First-principles data

Task: estimate the PET-OMAD-S (machine-learned potential) result for A15 Mo3Ga [Pm-3n] (at 1.5 GPa).
Answer: volume 14.7 Å³/atom
Experimentally, Mo3Ga (Pm-3n) at ambient pressure has a volume of 15.05 Å³/atom (35 K, diffraction).

Task: estimate the r2SCAN result for KMn₂F₅ [Imma].
Answer: largest spin moment on one atom 4.600 μB

Task: estimate the PET-MAD-S 1.6+D3(BJ) (machine-learned potential) result for LiLuO₂ [R3̄m].
Answer: lowest optical phonon at the zone centre (negative if imaginary) 103.5 cm⁻¹

Q: What does PBE give for TiPtAl₂ [Fm3̄m] (at the lattice parameters of TiNiAl₂)?
A: The net magnetic moment is 0.53 μB/atom.

Q: What does PBEsol give for GaAlO3 [R3c] (at 5 GPa)?
A: The hole mass (harmonic mean over directions) is 1.465 m_e.

Task: estimate the rev-vdW-DF2 result for Ge₂SSe [P2₁/m] (uniaxial [010] strain of +0.75%).
Answer: hole mass (harmonic mean over directions) 0.465 m_e, energy relative to the unstrained cell 0.191 meV/atom and uniaxial stress, positive in tension 0.382 GPa

Task: estimate the PBE result for CdSnSiGeO7 [P1] (-2% biaxial strain in the (001) plane).
Answer: volume 12.7 Å³/atom

Q: What does PBEsol give for SnPtS₂Te₂ [P2/m] ((001) biaxial strain, ε = -1.5%) (remark: doubtful)?
A: The lattice constant a is 5.530 Å.

Q: What does MACE-MPA-0 (machine-learned potential) give for YLuTa₂O₈ [C2] (remark: without LO-TO splitting)?
A: The highest zone-center phonon frequency is 789 cm-1.

Task: estimate the MACE-MPA-0 (machine-learned potential) result for SiSn [C2/c] (+1% (001) biaxial strain, out-of-plane dimension fixed).
Answer: energy relative to the unstrained cell 2.133 meV/atom and mean in-plane stress, positive in tension 1.222 GPa

Task: estimate the PBEsol result for Ba₃SrRu₂O₉ [P3̄m1].
Answer: lattice constant a 5.805 Å, lattice constant c 7.281 Å, density 6.611 g/cm³ and mean distance to the nearest neighbour 2.141 Å

Task: estimate the LAK result for TaMoO₄ [P2₁/c].
Answer: density of states within about 0.4 eV of the Fermi level 0.411 states/eV per atom